Task: estimate the DFT-PBE result for La2FeScO6 (R-3) (remark: not the ground state).
Answer: magnetization M 0.50 μ_B/atom

Task: estimate the DFT (LDA) result for TaWS4 (P-3m1) (remark: doubtful).
Answer: near-Fermi-level density of states (DOS, window half-width ≈ 0.4 eV) 0.321 states/eV per atom

In the lab, Ru (P63/mmc) shows a volume of 13.55 Å³/atom (diffraction).
Q: What does DFT (LDA) give for Ru (elemental ruthenium) (Fm-3m)?
A: The volume is 13.1 Å^3/atom.

Q: What does DFT (LDA) give for Zr6CN3 (R3) (+1.5% [0001] uniaxial strain)?
A: The volume is 14.1 Å^3/atom.

Q: What does rVV10 give for SnPb3Se3Te (Pm)?
A: The E_f is -0.49 eV per atom.

Task: estimate the PET-OMat-S (machine-learned potential) result for LiCuMn2O4 (P-1) (under biaxial strain of -3.6% in the (001) plane) (remark: doubtful: the cells may differ in a second way, such as a distortion that only some of them made, so their differences needn't come from the stated change).
Answer: volume 11.2 Å^3/atom

Q: What does DFT-r2SCAN give for V3GeN (Cmcm) (pressure: 2.5 GPa)?
A: The near-Fermi-level density of states (DOS, window half-width ≈ 0.2 eV) is 0.689 states/eV per atom.

Task: estimate the DFT-PBEsol result for TaVN2 (P-6).
Answer: E_f -1.29 eV per atom

Q: What does EAM (force field) give for θ-Al2Cu (I4/mcm) (+3% equibiaxial strain in (001), other strain components zero)?
A: The strain energy per atom is 21.82 meV/atom and the half-trace of the in-plane stress tensor (compression negative) is 7.392 GPa.

Measurements on MnFe2O4 (Fd-3m) find a formation enthalpy of -1229 kJ/mol (298 K).
Q: What does DFT-PBEsol give for MnFe2O4 (F-43m)?
A: The E_f is -1.27 eV per atom.

Q: What does GFN1-xTB (tight binding) give for ordered Si0.5Ge0.25Sn0.25 (Cm) (-3.6% [100] uniaxial strain)?
A: The volume is 23.9 Å^3/atom.

Measurements on BP (F-43m) find a smallest direct gap of 4.25 eV (film, photo- and electroreflectance).
Q: What does PBE0@PBE give for zinc-blende BP (F-43m)?
A: The calculated minimum direct energy gap is 4.982 eV.